DFT results

compound & space group & system & method & remark & computed band gap Eg [eV] & experiment \\
\hline
AgCNS & C2/c & +1.5% uniaxial strain along [100] & DFT-PBEsol & - & 2.2 & AgCNS (C2/c): band gap = 3.4 eV (powder, nanostructure, diffuse reflectance) \\
CsLaSe2 & R-3m & - & DFT-HSE06 & - & 2.9 & - \\
LuNiGa2 & Cmcm & - & r²SCAN+rVV10 & - & 0.0 & - \\
ordered Zr0.2Ti0.8S2 & P-3m1 & - & r²SCAN+D3(BJ) & - & 0.3 & - \\
In3N2P & Cmc2_1 & - & DFT-HSE06 & - & 1.0 & - \\
In2CO & R-3m & - & DFT-HSE06 & - & 0.0 & - \\
Mg7In & P-6m2 & - & DFT-PBEsol & - & 0.0 & - \\
Au2InBi2 & P63/mmc & at 2 GPa & MS-B86bl & - & 0.0 & - \\
NbZrSe3Te & Pm & - & DFT-HSE06 & - & 0.0 & - \\
B7P3As2Sb2 & R3m & - & ωB97X & doubtful: the k-mesh, or the interpolation on it, may be too coarse & 9.7 & - \\
Al6Te2Se3S & P3m1 & -1% biaxial strain in the (0001) plane & TM & - & 0.9 & - \\
AlIn2Cd3 & Cmmm & - & DFT-HSE06 & - & 0.0 & - \\
Pt5Mo3 & Pmm2 & +3.6% [100] uniaxial strain & optB88-vdW & - & 0.0 & - \\
C5H6N2O5 & P-1 & under 2 GPa pressure & HSE06+D3(BJ) & - & 3.5 & - \\
CaCu2SiSe3Te & Ama2 & - & B1WC & - & 1.9 & - \\
Ni2SiO4 & Fd-3m & - & PBEsol+U+SOC & - & 3.3 & - \\